Measurements on Li3AsO4 (Pmn21) find a = 6.276 Å (powder X-ray diffraction, on the paper's own axes) and a density of 3.07 g/cm³ (orthorhombic, 288 K). Within GGA-PBEsol, low-temperature Li<sub>3</sub>AsO<sub>4</sub> is found to have a lattice constant a of 6.283 Å, a lattice constant b of 5.398 Å, a lattice constant c of 4.970 Å, a density of 3.147 g/cm³, a mean distance to the nearest neighbour of 1.807 Å and a shortest distance from As to its first shell of neighbours of 1.722 Å. Within GGA-PBE, holmium cobalt antimonide (HoCo4Sb12) (space group Im-3, no. 204) is found to have a lattice constant a of 9.195 Å. Within GGA-PBEsol, Ga<sub>2</sub>AlAs<sub>3</sub> (space group P3m1) ((0001) in-plane biaxial strain of +1.2%) is found to have a lattice constant a of 4.044 Å, a lattice constant c of 19.65 Å, a density of 4.668 g/cm³, a mean distance to the nearest neighbour of 2.466 Å, a shortest distance from As to its first shell of neighbours of 2.463 Å and a strain normal to the (0001) plane of -0.489 %. VAsF (space group P3m1) was studied in PBE+D3(BJ), where its lattice constant a equals 2.782 Å, its lattice constant c equals 18.97 Å, its density equals 5.676 g/cm³ and its mean distance to the nearest neighbour equals 2.248 Å. Within DFT-LDA, Ni<sub>4</sub>Al<sub>2</sub>BiSb (space group Pm) (-1% uniaxial deformation along [001]) is found to have a lattice constant a of 5.257 Å, a lattice constant b of 3.849 Å, a lattice constant c of 5.699 Å, a density of 8.922 g/cm³, a mean distance to the nearest neighbour of 2.446 Å and a shortest distance from Ni to its first shell of neighbours of 2.375 Å. Within GGA-PBE, V<sub>3</sub>Mo<sub>3</sub>C<sub>4</sub> (space group Amm2) is found to have a lattice constant a of 2.981 Å, a lattice constant b of 8.265 Å and a lattice constant c of 8.304 Å. In the lab, unstrained HfTiO4 (Pbcn) shows a density of 7.21 g/cm³. Within GGA-PBEsol, HfTiO4 (space group Pmn21) (+1.5% biaxial strain in the (001) plane) is found to have a lattice constant a of 3.941 Å, a lattice constant b of 6.301 Å, a lattice constant c of 9.004 Å, a density of 4.313 g/cm³, a mean distance to the nearest neighbour of 1.886 Å and a shortest distance from Ti to its first shell of neighbours of 1.791 Å. Within r²SCAN, SrNb<sub>2</sub>C<sub>2</sub> (space group P2/m) ((010) in-plane biaxial strain of -2%) is found to have a lattice constant a of 4.930 Å, a lattice constant b of 3.309 Å, a lattice constant c of 5.687 Å, a density of 5.776 g/cm³, a mean distance to the nearest neighbour of 2.190 Å and a shortest distance from C to its first shell of neighbours of 1.980 Å. ordered W<sub>0.5</sub>Mo<sub>0.5</sub>S<sub>2</sub> (space group R3m) (+0.75% uniaxial deformation along [1-100]) was studied in PBE+D3(BJ), where its lattice constant a equals 3.171 Å, its lattice constant c equals 36.01 Å, its density equals 6.511 g/cm³, its mean distance to the nearest neighbour equals 2.403 Å, its shortest distance from W to its first shell of neighbours equals 2.406 Å and its longest distance from W to its first shell of neighbours equals 2.413 Å. CuInC<sub>2</sub>O<sub>6</sub> (space group R-3) was studied in GGA-PBEsol, where its lattice constant a equals 4.791 Å, its lattice constant c equals 15.58 Å, its density equals 4.799 g/cm³, its mean distance to the nearest neighbour equals 1.476 Å, its shortest distance from C to its first shell of neighbours equals 1.297 Å and its longest distance from C to its first shell of neighbours equals 1.297 Å. Within GGA-PBEsol, Nb<sub>4</sub>CN<sub>3</sub> (space group P-3m1) (+0.5% uniaxial deformation along [0001]) is found to have a lattice constant a of 3.056 Å, a lattice constant c of 10.69 Å, a density of 8.171 g/cm³, a mean distance to the nearest neighbour of 2.183 Å, a shortest distance from N to its first shell of neighbours of 2.186 Å and a longest distance from N to its first shell of neighbours of 2.296 Å. Experimentally, unstrained ScAlO3 (perovskite, Pnma) has a density of 4.28 g/cm³. ScAlO<sub>3</sub> (space group Cm) (-0.8% uniaxial deformation along [100]) was studied in r²SCAN, where its lattice constant a equals 11.64 Å, its lattice constant b equals 3.032 Å, its lattice constant c equals 6.336 Å, its density equals 3.720 g/cm³, its mean distance to the nearest neighbour equals 1.886 Å and its shortest distance from Al to its first shell of neighbours equals 1.780 Å. Within GGA-PBE, MgPr<sub>2</sub>Ni<sub>9</sub> (space group R3m) is found to have a lattice constant a of 4.986 Å and a lattice constant c of 24.15 Å. Within GGA-PBE, TaNbO<sub>5</sub> (space group P2/m) is found to have a lattice constant a of 5.756 Å, a lattice constant b of 3.601 Å, a lattice constant c of 12.06 Å, a density of 4.703 g/cm³, a mean distance to the nearest neighbour of 1.865 Å and a β of the conventional cell of 90.03 °. Sc<sub>2</sub>Fe<sub>4</sub>Al<sub>3</sub>B<sub>3</sub> (space group Cmcm) was studied in GGA-PBE, where its lattice constant a equals 9.103 Å, its lattice constant b equals 5.218 Å and its lattice constant c equals 12.50 Å. Within rev-vdW-DF2, Ge<sub>2</sub>SbAlTe<sub>5</sub> (space group P3m1) ((0001) in-plane biaxial strain of -2%) is found to have a lattice constant a of 4.100 Å, a lattice constant c of 17.19 Å, a density of 6.186 g/cm³, a mean distance to the nearest neighbour of 2.889 Å, a shortest distance from Te to its first shell of neighbours of 2.760 Å and a longest distance from Te to its first shell of neighbours of 3.216 Å. In the lab, unstrained LuTaO4 (phase not stated) shows a density of 9.75 g/cm³. Within GGA-PBE, M-type LuTaO<sub>4</sub> ((010) in-plane biaxial strain of -1%) is found to have a lattice constant a of 6.870 Å, a lattice constant b of 10.97 Å, a lattice constant c of 4.999 Å, a density of 9.821 g/cm³, a mean distance to the nearest neighbour of 1.961 Å and a shortest distance from Lu to its first shell of neighbours of 2.225 Å. Within GGA-PBEsol, MnNiF<sub>4</sub> (space group Cmmm) ((001) in-plane biaxial strain of -2%) is found to have a lattice constant a of 6.539 Å, a lattice constant b of 6.588 Å, a lattice constant c of 3.210 Å, a density of 4.554 g/cm³, a mean distance to the nearest neighbour of 1.991 Å and a shortest distance from Ni to its first shell of neighbours of 1.968 Å. FeCoB (space group Pbcm) (+0.75% uniaxial strain along [001]) was studied in GGA-PBE, where its lattice constant a equals 5.014 Å, its lattice constant b equals 5.020 Å, its lattice constant c equals 4.236 Å, its density equals 7.823 g/cm³, its mean distance to the nearest neighbour equals 2.137 Å and its shortest distance from B to its first shell of neighbours equals 2.118 Å. ordered AlAs<sub>0.125</sub>P<sub>0.125</sub>Sb<sub>0.75</sub> (space group Amm2) was studied in r²SCAN, where its lattice constant a equals 8.542 Å, its lattice constant b equals 8.523 Å, its lattice constant c equals 12.03 Å, its density equals 3.990 g/cm³, its mean distance to the nearest neighbour equals 2.548 Å and its shortest distance from P to its first shell of neighbours equals 2.413 Å. Within GGA-PBEsol, Co<sub>3</sub>PdSi<sub>4</sub> (space group R3) (under an applied pressure of 16 GPa) is found to have a lattice constant a of 6.192 Å, a lattice constant c of 7.722 Å, a density of 7.685 g/cm³, a mean distance to the nearest neighbour of 2.292 Å, a shortest distance from Co to its first shell of neighbours of 2.281 Å and a longest distance from Co to its first shell of neighbours of 2.736 Å. Within GGA-PBE, a sheet of PbO is found to have a lattice constant a of 4.048 Å, a mean distance to the nearest neighbour of 2.352 Å, a height between the outermost atoms of 2.396 Å, a shortest distance from Pb to its first shell of neighbours of 2.352 Å and a longest distance from Pb to its first shell of neighbours of 2.352 Å. Within DFT-LDA, a two-dimensional structure of In<sub>2</sub>Te<sub>3</sub> is found to have a lattice constant a of 4.143 Å, a mean distance to the nearest neighbour of 2.885 Å, a height between the outermost atoms of 6.945 Å, a shortest distance from Te to its first shell of neighbours of 2.835 Å and a longest distance from Te to its first shell of neighbours of 3.087 Å. Within r²SCAN, ordered Hf<sub>0.25</sub>Ti<sub>0.75</sub>Si (space group Pm) ((001) in-plane biaxial strain of +1.5%) is found to have a lattice constant a of 5.136 Å, a lattice constant b of 3.722 Å, a lattice constant c of 6.532 Å, a density of 5.778 g/cm³, a mean distance to the nearest neighbour of 2.521 Å and a shortest distance from Ti to its first shell of neighbours of 2.577 Å. Within GGA-PBEsol, Fe<sub>2</sub>Co<sub>3</sub>Pt (space group Cmmm) (-2% uniaxial deformation along [001]) is found to have a lattice constant a of 4.136 Å, a lattice constant b of 12.26 Å, a lattice constant c of 2.750 Å, a density of 11.52 g/cm³, a mean distance to the nearest neighbour of 2.407 Å and a shortest distance from Pt to its first shell of neighbours of 2.483 Å. ZrPbSi<sub>2</sub>O<sub>8</sub> (space group Pmmm) (under an applied pressure of 2.5 GPa) was studied in GGA-PBE, where its lattice constant a equals 3.008 Å, its lattice constant b equals 6.550 Å, its lattice constant c equals 6.686 Å, its density equals 6.084 g/cm³, its mean distance to the nearest neighbour equals 1.906 Å and its shortest distance from Pb to its first shell of neighbours equals 2.043 Å. Experimentally, ThB12 (UB12 type, Fm-3m) has a = 7.612 Å (powder, prepared at 65 kbar, X-ray diffraction). Within r²SCAN, ThB12 (space group Fm-3m) (+1.2% biaxial strain in the (111) plane) is found to have a lattice constant a of 7.652 Å, a density of 5.363 g/cm³, a mean distance to the nearest neighbour of 1.844 Å, a shortest distance from B to its first shell of neighbours of 1.750 Å, a longest distance from B to its first shell of neighbours of 1.832 Å and a strain normal to the (111) plane of -0.277 %. When YTaO4 (M' monoclinic, P2/c) is measured, the density is 7.55 g/cm³ (lightly doped phosphor). When YTaO4 (P2/c) is measured, a = 5.109, c = 5.296 Å (powder, synchrotron X-ray diffraction, on the paper's own axes). M'-YTaO<sub>4</sub> (space group P2/c) ((010) in-plane biaxial strain of +2%) was studied in GGA-PBE, where its lattice constant a equals 5.247 Å, its lattice constant b equals 5.417 Å, its lattice constant c equals 5.439 Å, its density equals 7.216 g/cm³, its mean distance to the nearest neighbour equals 2.003 Å and its shortest distance from Y to its first shell of neighbours equals 2.349 Å. HfZrN2 (space group P-6m2) (+2.4% uniaxial strain along [0001]) was studied in GGA-PBE, where its lattice constant a equals 3.158 Å, its lattice constant c equals 5.602 Å, its density equals 10.22 g/cm³, its mean distance to the nearest neighbour equals 2.291 Å, its shortest distance from N to its first shell of neighbours equals 2.283 Å and its longest distance from N to its first shell of neighbours equals 2.315 Å. Within GGA-PBEsol, ordered Cd<sub>0.5</sub>Hg<sub>0.5</sub>S (space group P3m1) ((0001) in-plane biaxial strain of +0.75%) is found to have a lattice constant a of 4.181 Å, a lattice constant c of 6.703 Å, a density of 6.171 g/cm³, a mean distance to the nearest neighbour of 2.541 Å, a shortest distance from Hg to its first shell of neighbours of 2.550 Å and a longest distance from Hg to its first shell of neighbours of 2.560 Å. Experimentally, unstrained BiTe (P-3m1) has a = 6.47 Å (298 K). Experimentally, unstrained BiTe (tsumoite, P-3m1) has a density of 8.23 g/cm³. tsumoite (BiTe) ((0001) in-plane biaxial strain of -1.6%) was studied in PBE+D3(BJ), where its lattice constant a equals 4.356 Å, its lattice constant c equals 24.25 Å, its density equals 8.415 g/cm³, its mean distance to the nearest neighbour equals 3.089 Å, its shortest distance from Te to its first shell of neighbours equals 3.061 Å and its longest distance from Te to its first shell of neighbours equals 3.238 Å. Ti<sub>6</sub>VC<sub>2</sub>N<sub>5</sub> (space group R3m) ((0001) in-plane biaxial strain of +0.5%) was studied in GGA-PBEsol, where its lattice constant a equals 2.997 Å, its lattice constant c equals 50.80 Å, its density equals 5.447 g/cm³, its mean distance to the nearest neighbour equals 2.098 Å, its shortest distance from V to its first shell of neighbours equals 2.056 Å and its longest distance from V to its first shell of neighbours equals 2.097 Å.